Simulation summary

Formula & Symmetry & Case & Functional & Remark & Result & observed \\
\hline
tetragonal lanthanum copper oxyselenide & No. 129 & - & r2SCAN+rVV10 & - & cell length a 4.043 Å; unit-cell edge length c 8.735 Å & a = 4.067, c = 8.797 Å (powder, X-ray diffraction) \\
wurtzite cadmium selenide & - & - & r2SCANh & - & low-frequency dielectric constant 9.3 & static permittivity 10.6 (hexagonal, 298 K) \\
Heusler Ru$_{2}$TiSn & No. 225 & - & r2SCAN+D4 & - & cell volume per atom 15.2 Å³/atom & - \\
L10 TiRh & - & - & DFT (r2SCAN) & - & formation energy per atom -0.80 eV per atom & TiRh (phase not stated): formation enthalpy -143 kJ/mol (calorimetry at 1400 K, high-temperature mixing calorimetry) \\
tetragonal BaNd$_{2}$ZnO$_{5}$ (barium neodymium zinc oxide) & No. 140 & - & HSEsol & - & ε$_{∞}$ 4.21 & - \\
tetragonal barium tungstate & - & - & BLYP & - & low-frequency dielectric constant 9.8 & static permittivity 8.1 (scheelite, ceramic, at microwave frequency) \\
B2 cobalt aluminide & No. 221 & - & BEEF-vdW & - & C$_{33}$ 300 GPa; C$_{44}$ 142 GPa; C$_{66}$ 142 GPa & - \\
cubic intermetallic ScNi$_{2}$ & No. 227 & - & DFT-PBE & - & spin magnetic moment μ$_{S}$ on the scandium atom 0.00 μ_B; spin magnetic moment μ$_{S}$ on the nickel atom 0.00 μ_B & - \\
TbFeO3 & Pnma & - & HSEsol & of the electrons alone, at long wavelengths & refractive index 2.25; refractive index anisotropy (Δn) 0.0476 & - \\
α′-NaV$_{2}$O$_{5}$ & - & on the r2SCAN+D3 structure & PBEsol+U & on the structure from r²SCAN+D3 & ε$_{∞}$ 8.55 & electronic permittivity 3.9 (single crystal, along c, 300 K, oscillator fit to infrared reflectivity) \\
eulytite (bismuth orthosilicate) & - & - & HSE06+D3 & - & low-frequency dielectric constant 15.2 & static permittivity 13.7 (single crystal, dielectric measurement versus frequency) \\
NaCl-type cesium fluoride & - & - & r2SCAN, Reuss's bound at 300 K & - & bulk modulus B 22 GPa & bulk modulus 23.5 GPa (NaCl structure, 298 K, adiabatic) \\
triclinic FeGe(OH)$_{6}$ & No. 1 & - & DFT-PBEsol & - & magnetic moment per atom 0.29 μB/atom & - \\
dhcp La & P63/mmc & - & r2SCANh & - & cell volume per atom 38.1 Å³/atom & volume 37.42 Å³/atom (diffraction) \\
rock-salt YbSe & Fm-3m & - & B3LYP & - & calculated energy gap 1.84 eV & optical gap 1.5 eV (optical absorption) \\
rocksalt barium sulfide & - & - & RPBE & - & formation energy per atom -2.07 eV per atom & formation enthalpy -460 kJ/mol, or -2.384 eV/atom (298 K, tabulated standard enthalpy) \\
monoclinic Rb$_{5}$Li$_{6}$B$_{11}$O$_{22}$ & No. 5 & on the r2SCAN structure & evGW0 & - & calculated smallest direct band-gap energy E$_{g}$,dir 8.29 eV & - \\
monoclinic intermetallic WAl$_{4}$ & No. 8 & - & rev-vdW-DF2 & - & cell length a 5.267 Å; cell parameter along the b axis 17.780 Å; unit-cell edge length c 5.230 Å; beta 100.04 deg & - \\
orthorhombic erbium monosilicide & No. 63 & - & PBE+D3 & - & formation energy per atom -0.89 eV per atom & - \\
wulfenite (PbMoO4) & I41/a & - & PBEsol, harmonic, on the crystal relaxed again in that & without LO-TO splitting & highest-frequency Γ mode without LO–TO splitting 867 cm-1 & highest zone-centre phonon 866 cm⁻¹ (powder, Raman) \\
Ti$_{3}$GeC$_{2}$ MAX phase & - & - & RPBE & - & isotropic modulus of rigidity 123 GPa; polycrystalline elastic modulus E 295 GPa; aggregate Poisson's ratio 0.203; C$_{11}$ 338 GPa; C$_{12}$ 86.6 GPa; C$_{13}$ 83.2 GPa & shear modulus 142 GPa (300 K, ultrasonic pulse echo), Young's modulus 343 GPa (312 MAX phase), Poisson's ratio 0.196 (polycrystal, 298 K, resonant ultrasound spectroscopy) \\
Tl2TeBr6 & P4/mnc & - & DFT-PBEsol & - & cell length a 7.232 Å; unit-cell edge length c 11.004 Å & a = 7.468, c = 10.682 Å (diffraction) \\
hexagonal intermetallic Mg$_{3}$Cd & No. 194 & - & RPBE & - & cell volume per atom 22.8 Å³/atom & - \\
olivine magnesium orthosilicate & - & - & AM05 & - & cell length a 10.249 Å; cell parameter along the b axis 6.006 Å; unit-cell edge length c 4.771 Å & a = 10.207, b = 5.984, c = 4.754 Å (diffraction, on the paper's own axes) \\